DFT results

- Ag1 Cd2 Ga1 S4 in I-42m, tetragonal: r2SCAN meta-GGA volume per atom 23 Å³/atom; vs lab value: Ag1 Cd2 Ga1 S4 (Pmn21): volume 23.30 Å³/atom (293 K, diffraction)
- Ba6 O8 Sn1 in Fm-3m, cubic, +3% biaxial strain in the (001) plane: rigid-ion Morse (force field) volume per atom 22 Å³/atom
- Fe4 Ge1 Hf1 Zn2 in P4/mmm, tetragonal: MACE-MPA-0 (machine-learned potential) volume per atom 13 Å³/atom
- Mn1 Pd6 Ti1 in P4/mmm, tetragonal: MACE-MPA-0 (machine-learned potential) volume per atom 15 Å³/atom